First-principles data

| compound | space group | system | method | remark | result | measured |
|---|---|---|---|---|---|---|
| PtNb8 | Fmmm, no. 69 | - | SCAN+rVV10 | - | density of states within about 0.4 eV of the Fermi level 0.844 states/eV per atom | - |
| Fe3Si4 | C2/m, no. 12 | (001) slab, 13.3 Å film | DFT (r2SCAN) | - | density of states within about 0.2 eV of the Fermi level 0.462 states/eV per atom; spin polarisation near the Fermi level -20.01 %; largest spin moment on one atom 2.115 μB | - |
| MoN2 (molybdenum dinitride) | P-6m2, no. 187 | (11-20) slab, 14.4 Å film | DFT (LDA) | - | work function 3.79 eV | - |
| Al4PtSi | R-3m, no. 166 | - | hybrid DFT (HSE06) | - | calculated band gap 0.00 eV | - |
| AlZnPd4Zr2 | P-3m1, no. 164 | cobalt substituting for palladium (next to 4 Pd, 3 Zn and 4 Zr), 1 in 16 | DFT (r2SCAN) | - | lattice constant a 4.264 Å; lattice constant c 8.558 Å; mean distance from the doped site to its 11 nearest neighbours 2.705 Å; change in volume per atom -0.981 % | - |
| Ba2Zr3O8 | C2/m | - | DFT (r2SCAN) | doubtful | hole mass (harmonic mean over directions) 2.858 m_e | - |
| NiCaGe | P4/nmm, no. 129 | (100) slab, 6.2 Å film | DFT (LDA) | - | work function 3.40 eV | - |
| Cr4MnTi3 | Im-3m, no. 229 | - | DFT-PBEsol | - | formation energy 0.06 eV/atom | - |
| Al3AuPt2Zr3 | P-62m, no. 189 | - | DFT (r2SCAN) | - | lattice constant a 6.835 Å; lattice constant c 4.012 Å; density 9.633 g/cm³; mean distance to the nearest neighbour 2.691 Å; shortest distance between two atoms 2.594 Å | - |
| SnCdAsSb | I212121, no. 24 | phosphorus substituting for antimony, 12.5% P | HSEsol | - | calculated gap between filled and empty levels 0.188 eV | - |
| Pd2PtSc | P4/mmm, no. 123 | neutral platinum-on-palladium antisite, 32-atom cell | DFT (r2SCAN) | - | density of states within about 0.4 eV of the Fermi level 0.665 states/eV per atom | - |
| Ga2Te5 (digallium pentatelluride) | C2/m, no. 12 | - | rev-vdW-DF2 | - | electron effective mass 0.40 m_e | - |
| In5PAs4 | Imm2 | - | DFT-PBEsol | without LO-TO splitting | highest zone-center phonon 310 cm-1 | - |
| Ti3ZnC2 | P63/mmc | - | HISS | - | density of states within about 0.4 eV of the Fermi level 0.265 states/eV per atom | - |
| Au6Ag2Zn3 | C2/m | (100) surface, 9.2 Å film | optB88-vdW | doubtful: it includes the strain energy of another functional's geometry | surface energy 1.11 J/m2 | - |
| Cd2PbRbCsSe4 | Cm, no. 8 | - | hybrid DFT (HSE06) | - | formation energy -0.93 eV/atom | - |
| Pt5Se7Te3 | P3m1, no. 156 | neutral platinum vacancy (site 1 of 5), 45-atom cell, from the pure elements | HSE06+D3(BJ) | doubtful: it includes the strain energy of another functional's geometry | formation energy 2.93 eV | - |
| GaInSe2 | Pmma, no. 51 | 2D form, 1 layer | rVV10 | - | electron effective mass 0.16 m_e | - |
| Ag8Al3 | C2/m | (100) surface, 8.8 Å film | LDA (VWN) | - | density of states within about 0.2 eV of the Fermi level 0.345 states/eV per atom | - |
| K2HN3C3O3 | Cmcm, no. 63 | arsenic substituting for carbon (site 2 of 2), 1 in 6 | DFT-PBEsol | - | calculated widest gap near the Fermi level 2.612 eV; calculated gap between filled and empty levels 0.386 eV | undoped K2HN3C3O3 (Cmcm): optical gap = 4.94 eV (UV absorption cut-off edge) |
| CoMoTiHf | F-43m, no. 216 | (110) slab, 8.8 Å film | hybrid DFT (HSE06) | - | density of states within about 0.2 eV of the Fermi level 0.717 states/eV per atom | - |
| BiCa | P4/mmm, no. 123 | (110) slab, 10.5 Å film | r2SCAN+D3(BJ) | - | work function 3.35 eV | - |
| FeVSb | P63/mmc, no. 194 | - | DFT-PBEsol | - | formation energy 0.02 eV/atom | - |
| Nb2ZrK3O9 | P-3m1, no. 164 | - | DFT (r2SCAN) | - | lattice constant a 5.739 Å; lattice constant c 7.035 Å | - |